DFT results

Calculations on calcium metatantalate (CaTa₂O₆) (P3̄1m) with r²SCAN+rVV10 yield a magnetic moment per atom of 0.00 μ_B/atom.
Calculations on MgBeSi₂As₄ (I4̄) with r2SCAN meta-GGA yield a magnetic moment per atom of 0.00 μ_B/atom.
With r2SCAN meta-GGA, we obtain for Na₂SnSe₃ (P2₁/c) a magnetic moment per atom of 0.00 μ_B/atom.
With r²SCAN+rVV10, we obtain for Ca₂Ni₃O₈ (C2/m) a volume per atom of 10.9 Å3/atom.
With r2SCAN meta-GGA, we obtain for BaMnS₂ (Pnma) an elongation of the equilibrium crystal shape of 1.06, a flatness of the equilibrium crystal habit of 1, a percentage of total facet area from the dominant form in the equilibrium morphology of 36 %, a weighted surface energy of the Wulff shape of 0.543 J/m², a formation energy of a 5 nm nanoparticle of -1.698 eV atom⁻¹ and a Wulff shape sphericity Ψ of 0.91.
Calculations on the (104) face of PrRh₂Si₂ (I4/mmm) with r2SCAN meta-GGA yield a surface formation energy of 1.60 J/m².
With the study of a defect (r²SCAN+rVV10, against HSE06's band edges), we obtain for interstitial Cl (Clᵢ) in HgCd₃S₄ (P4̄3m) a defect formation energy at mid-gap under the most favorable growth conditions of 2.16 eV and an energy to form the interstitial from its elemental reservoir at a mid-gap Fermi level of 0.80 eV.
Calculations on MgZnGe2P4 (I-4) with HSE06 hybrid DFT yield a volume per atom of 21.1 Å3/atom.
With r²SCAN+rVV10, we obtain for Te3SeO8 (P-1) a volume per atom of 14.6 Å3/atom. Experimentally, Te3SeO8 (P-1) has a volume of 14.64 Å³/atom (diffraction).
With r²SCAN+rVV10, we obtain for KZr₂Te₆ (Amm2) a ρ of 5.82 g/cc, a ΔE vs. competing phases of -8 meV/atom, an E_coh of 4.07 eV atom⁻¹ and a total DOS at the Fermi energy of 0.13 per eV per atom.
With r2SCAN meta-GGA, we obtain for ScGaO3 (C2/m) an effective electron mass mn* in the direction of lowest mass of 0.42 m₀, an electron effective mass in the heaviest direction of 0.62 m₀, a vertical energy gap from the conduction band edge to the next band up of 0.55 eV, a minimum energy separation to the next conduction band for states near the CBM of 0.47 eV, an energy separation between the CBM and the opposite-spin conduction band edge of 0.00 eV and a smallest principal effective mass of holes of 1.44 m₀.
Calculations on a neutral vacant Mg site (Va_Mg) in MgAgHg (I4mm) with r2SCAN meta-GGA yield a vacancy-induced Δμ_tot of 0.00 μB.